Computed values

When delafossite PrCuO2 ([1-100] axis strained uniaxially by +2%) is calculated with DFT (PBE), the volume per atom is 17.5 Å³ per atom. In the lab, unstrained PrCuO2 (R-3m) shows a volume of 17.34 Å³/atom (diffraction).
We ran DFT (r2SCAN) on K5F3Cl2 (R-3m) (at 3 GPa) and found that its volume per atom is 21.1 Å³ per atom.
We ran DFT (PBE) on PtS (P4_2/mmc, no. 131) and found that its bulk modulus B0 is 131 GPa.
We ran DFT (LDA) on Al4Ga2PNAs4 (C222) and found that its CBM effective mass is 0.09 m0.
When Pb2HfNbO6 (P4/mmm, no. 123) ((001) plane strained biaxially by -0.75%) is calculated with PET-MAD-S 1.6 (machine-learned potential), the strain energy per atom is 1.810 meV/atom and the mean in-plane stress (negative in compression) is -2.865 GPa.
When Mg2PbZrO6 (Fm-3m, no. 225) is calculated with HSE06@PBE, the computed lowest direct bandgap is 2.152 eV.
We ran hybrid DFT (HSE06) on a sheet of WS2 and found that its computed lowest direct bandgap is 2.478 eV.
When ZnCdSe2 (P3m1, no. 156) is calculated with LDA+U, the hole eff. mass (directional harmonic avg.) is 0.250 m0.